Cs2WBr6 (Fm-3m) by DFT (PBE) → volume 37.6 Å³/atom; vs experiment: volume 34.34 Å³/atom (diffraction)
SiGe (Pmma), 2 + 2 superlattice by GFN1-xTB (tight binding) → bulk modulus 77 GPa